Relaxed structures from a DFT study of interstitial Ru in CdS (F-43m)

They can include metastable forms and reference structures, such as a clean host or a free molecule. Learned potentials proposed many of the starting structures, and made any amorphous part.

A periodic cell (27 Cd, 1 Ru and 27 S atoms, charge +3, net moment 5 μB), relaxed in DD-RSH-CAM:
55
Lattice="-8.8163 0 8.8163 0 8.8163 8.8163 -8.8163 8.8163 0" pbc="T T T"
Cd -0.096 0.105 0.085
Cd -2.878 2.892 0.079
Cd -5.913 5.888 0.302
Cd -2.84 0.131 2.835
Cd -0.09 2.893 2.869
Cd -5.883 2.967 2.979
Cd -8.818 5.904 2.98
Cd -2.977 5.892 2.966
Cd -5.9 8.822 2.961
S -4.42 4.418 4.418
S -7.35 7.353 4.415
S -10.289 10.3 4.448
Cd -5.895 0.268 5.89
Cd -8.807 2.979 5.893
Cd -2.985 2.965 5.88
Cd -11.527 5.892 5.882
Cd -5.883 5.897 5.879
Cd -0.313 5.888 5.904
Cd -8.816 8.795 5.871
Cd -2.972 8.821 5.889
Cd -5.907 11.478 5.897
S -7.345 4.421 7.343
S -4.418 7.353 7.348
S -10.278 7.375 7.386
S -7.404 10.246 7.398
S -13.207 10.308 7.394
S -10.338 13.186 7.401
Cd -5.897 2.975 8.803
Cd -8.802 5.876 8.793
Cd -2.985 5.901 8.813
Cd -11.742 8.842 8.837
Cd -5.878 8.796 8.809
Cd -8.84 11.752 8.837
S -10.3 4.452 10.292
S -13.207 7.39 10.316
S -7.392 7.375 10.271
S -16.155 10.301 10.295
S -10.296 10.288 10.296
S -4.451 10.299 10.285
S -13.211 13.199 10.279
S -7.405 13.188 10.337
S -10.293 16.145 10.289
Cd -5.889 5.89 11.519
Cd -8.84 8.842 11.741
Cd -11.744 11.753 11.742
S -10.323 7.39 13.199
S -13.209 10.275 13.2
S -7.397 10.312 13.204
S -10.281 13.201 13.208
S -16.108 13.301 13.332
S -13.318 16.097 13.31
Ru -14.71 14.699 14.709
S -10.302 10.301 16.144
S -13.338 13.299 16.104
S -16.112 16.08 16.105

A periodic cell (27 Cd and 27 S atoms), relaxed in DD-RSH-CAM:
54
Lattice="-8.8163 0 8.8163 0 8.8163 8.8163 -8.8163 8.8163 0" pbc="T T T"
Cd -2.95 0.036 2.936
Cd -5.885 2.963 2.933
Cd -5.892 8.787 2.927
S -4.407 4.411 4.412
S -7.364 7.318 4.398
S -10.278 10.284 4.418
Cd -5.879 0.015 5.879
Cd -8.815 2.96 5.872
Cd -2.937 2.953 5.884
Cd -5.879 5.886 5.88
Cd -8.832 8.787 5.874
Cd -2.941 8.804 5.877
Cd -5.887 11.724 5.877
Cd -8.806 14.69 5.892
S -7.354 10.253 7.347
S -7.345 4.411 7.354
S -10.293 7.319 7.359
S -4.401 7.332 7.357
S -13.214 10.285 7.358
S -10.28 13.215 7.358
Cd -8.833 0.036 8.807
Cd -5.871 2.95 8.82
Cd -8.813 5.875 8.835
Cd -11.757 8.815 8.821
Cd -5.873 8.809 8.82
Cd -8.821 11.726 8.814
Cd -11.742 14.696 8.829
Cd -5.898 14.692 8.8
S -10.283 4.394 10.289
S -13.222 7.32 10.281
S -7.341 7.336 10.3
S -16.16 10.282 10.291
S -10.29 10.272 10.295
S -4.419 10.299 10.274
S -13.215 13.216 10.291
S -7.363 13.215 10.274
S -10.292 16.189 10.285
Cd -8.845 14.69 11.732
Cd -11.745 5.872 11.755
Cd -8.813 8.822 11.764
Cd -11.77 11.732 11.764
Cd -17.622 11.759 11.767
Cd -14.679 14.69 11.767
S -10.277 7.332 13.227
S -13.235 10.249 13.223
S -7.35 10.294 13.219
S -16.153 13.216 13.237
S -10.297 13.212 13.216
S -13.224 16.175 13.225
Cd -11.769 14.69 14.68
S -10.302 10.298 16.146
S -13.245 13.217 16.145
S -16.17 16.176 16.164
Cd -11.767 11.778 17.617

A periodic cell (27 Cd, 1 Ru and 27 S atoms, charge +1, net moment 3 μB), relaxed in HSE06:
55
Lattice="-8.8163 0 8.8163 0 8.8163 8.8163 -8.8163 8.8163 0" pbc="T T T"
Cd -0.077 0.05 0.07
Cd -2.929 2.9 0.063
Cd -5.885 5.912 0.132
Cd -2.945 0.023 2.939
Cd -0.072 2.899 2.92
Cd -5.889 2.966 2.958
Cd -8.819 5.894 2.96
Cd -2.959 5.894 2.951
Cd -5.89 8.828 2.952
S -4.419 4.421 4.415
S -7.351 7.354 4.415
S -10.315 10.274 4.439
Cd -5.909 0.137 5.903
Cd -8.828 2.958 5.896
Cd -2.965 2.965 5.883
Cd -11.654 5.878 5.899
Cd -5.891 5.891 5.885
Cd -0.14 5.91 5.877
Cd -8.817 8.818 5.882
Cd -2.959 8.828 5.883
Cd -5.881 11.652 5.872
S -4.419 7.354 7.347
S -7.358 4.414 7.354
S -10.281 7.365 7.371
S -13.224 10.309 7.372
S -7.363 10.281 7.36
S -10.309 13.226 7.361
Cd -5.902 2.958 8.822
Cd -8.826 5.879 8.819
Cd -2.966 5.894 8.813
Cd -11.747 8.85 8.822
Cd -5.887 8.818 8.811
Cd -8.813 11.786 8.807
S -10.304 4.418 10.298
S -13.21 7.383 10.303
S -7.375 7.365 10.276
S -16.173 10.29 10.301
S -10.279 10.311 10.275
S -4.442 10.275 10.312
S -13.226 13.216 10.28
S -7.365 13.227 10.306
S -10.316 16.148 10.313
Cd -5.906 5.877 11.646
Cd -8.828 8.85 11.741
Cd -11.748 11.77 11.742
S -10.308 7.383 13.204
S -13.212 10.287 13.207
S -7.377 10.309 13.22
S -16.192 13.221 13.218
S -10.284 13.216 13.222
S -13.266 16.145 13.261
Ru -14.749 14.674 14.741
S -10.306 10.29 16.168
S -13.224 13.223 16.186
S -16.193 16.191 16.188

A periodic cell (27 Cd, 1 Ru and 27 S atoms, net moment 2 μB), relaxed in HSE06 with forces of up to 0.12 eV/Å left:
55
Lattice="-8.8163 0 8.8163 0 8.8163 8.8163 -8.8163 8.8163 0" pbc="T T T"
Cd -5.883 5.905 0.074
Cd -0.143 2.819 2.791
Cd -2.931 0.035 2.92
Cd -5.864 2.96 2.945
Cd -8.815 5.898 2.936
Cd -5.878 8.812 2.934
S -4.394 4.416 4.416
S -7.338 7.342 4.412
S -10.297 10.273 4.433
Cd -5.934 11.555 5.844
Cd -5.845 0.098 5.895
Cd -8.8 2.966 5.892
Cd -2.935 2.961 5.892
Cd -11.664 5.937 5.878
Cd -5.869 5.888 5.884
Cd -0.085 5.87 5.92
Cd -8.814 8.806 5.878
Cd -2.929 8.806 5.894
S -7.332 4.42 7.367
S -4.399 7.341 7.361
S -10.246 7.379 7.394
S -7.365 10.216 7.399
S -13.187 10.319 7.392
S -10.307 13.215 7.398
Cd -8.785 5.902 8.846
Cd -5.864 8.793 8.847
Cd -14.674 11.79 8.839
Cd -8.796 11.767 8.822
Cd -11.763 14.703 8.841
Cd -11.723 8.851 8.854
S -10.331 4.421 10.234
S -7.318 7.347 10.323
S -13.195 7.371 10.311
S -16.146 10.262 10.258
S -10.255 10.304 10.328
S -4.406 10.306 10.27
S -13.202 13.232 10.313
S -7.346 13.226 10.307
S -10.277 16.177 10.28
Cd -11.741 5.894 11.766
Cd -8.793 8.821 11.783
Cd -11.746 11.774 11.784
Cd -14.639 14.718 11.775
S -16.361 13.208 12.995
S -10.282 7.355 13.242
S -13.193 10.236 13.214
S -7.338 10.315 13.231
S -10.259 13.235 13.231
S -13.175 16.238 13.274
Ru -15.017 14.159 14.557
S -10.291 10.301 16.159
S -13.197 13.379 16.161
S -16.087 16.207 16.163
Cd -8.817 8.824 17.608
Cd -11.801 11.783 17.581

A periodic cell (27 Cd, 1 Ru and 27 S atoms, charge +1, net moment 3 μB), relaxed in DD-RSH-CAM:
55
Lattice="-8.8163 0 8.8163 0 8.8163 8.8163 -8.8163 8.8163 0" pbc="T T T"
Cd -0.08 0.051 0.073
Cd -2.926 2.895 0.068
Cd -5.882 5.914 0.135
Cd -2.952 0.017 2.946
Cd -0.076 2.895 2.918
Cd -5.889 2.966 2.958
Cd -8.82 5.894 2.959
Cd -2.958 5.892 2.951
Cd -5.892 8.828 2.951
S -4.419 4.423 4.415
S -7.351 7.354 4.415
S -10.318 10.273 4.441
Cd -5.913 0.139 5.907
Cd -8.828 2.958 5.897
Cd -2.964 2.965 5.883
Cd -11.653 5.874 5.902
Cd -5.891 5.891 5.885
Cd -0.143 5.913 5.874
Cd -8.816 8.818 5.882
Cd -2.959 8.828 5.885
Cd -5.878 11.648 5.869
S -4.419 7.354 7.346
S -7.357 4.415 7.353
S -10.28 7.365 7.37
S -13.224 10.311 7.374
S -7.362 10.282 7.359
S -10.308 13.228 7.36
Cd -5.903 2.957 8.822
Cd -8.826 5.878 8.819
Cd -2.964 5.894 8.813
Cd -5.887 8.819 8.811
Cd -11.743 8.852 8.82
Cd -8.811 11.787 8.806
S -10.304 4.42 10.298
S -13.205 7.389 10.304
S -7.376 7.365 10.274
S -16.173 10.291 10.3
S -10.276 10.313 10.272
S -4.444 10.274 10.314
S -13.225 13.215 10.279
S -7.364 13.228 10.305
S -10.319 16.148 10.315
Cd -5.909 5.873 11.645
Cd -8.826 8.852 11.738
Cd -11.744 11.769 11.739
S -10.309 7.389 13.199
S -13.208 10.286 13.202
S -7.378 10.312 13.219
S -16.205 13.212 13.21
S -10.283 13.215 13.221
S -13.265 16.147 13.26
Ru -14.745 14.678 14.737
S -10.306 10.291 16.168
S -13.217 13.213 16.199
S -16.205 16.198 16.199

A periodic cell (27 Cd, 1 Ru and 27 S atoms, net moment 2 μB), relaxed in DD-RSH-CAM with forces of up to 0.15 eV/Å left:
55
Lattice="-8.8163 0 8.8163 0 8.8163 8.8163 -8.8163 8.8163 0" pbc="T T T"
Cd -5.874 5.903 0.084
Cd -0.132 2.828 2.784
Cd -2.912 0.051 2.896
Cd -5.861 2.952 2.947
Cd -8.818 5.897 2.935
S -4.392 4.412 4.417
S -7.341 7.346 4.408
S -10.288 10.281 4.425
Cd -5.949 11.556 5.843
Cd -5.835 0.085 5.9
Cd -8.798 2.969 5.888
Cd -11.673 5.948 5.881
Cd -5.871 5.886 5.88
Cd -0.116 5.853 5.913
Cd -8.821 8.803 5.873
Cd -2.936 8.812 5.895
Cd -11.753 11.764 5.889
S -7.33 4.42 7.368
S -4.403 7.341 7.358
S -10.245 7.378 7.398
S -7.372 10.209 7.401
S -13.188 10.318 7.398
S -10.321 13.204 7.408
Cd -5.862 8.792 8.85
Cd -14.674 11.792 8.845
Cd -8.792 11.765 8.826
Cd -11.77 14.705 8.848
Cd -8.781 5.901 8.851
Cd -11.721 8.849 8.858
S -10.33 4.422 10.231
S -16.151 10.257 10.247
S -13.192 7.372 10.318
S -7.318 7.353 10.326
S -10.252 10.303 10.333
S -4.401 10.316 10.261
S -13.202 13.233 10.322
S -7.344 13.224 10.312
S -10.267 16.18 10.27
Cd -14.699 8.816 11.747
Cd -11.739 5.887 11.766
Cd -8.788 8.823 11.79
Cd -11.74 11.774 11.787
Cd -14.636 14.73 11.789
S -16.345 13.202 12.99
S -10.289 7.36 13.241
S -13.201 10.244 13.214
S -7.329 10.312 13.241
S -10.262 13.243 13.235
S -13.153 16.256 13.247
Ru -15.059 14.165 14.601
S -10.287 10.303 16.153
S -13.194 13.36 16.159
S -16.093 16.195 16.158
Cd -8.811 8.817 17.588
Cd -11.793 11.787 17.572
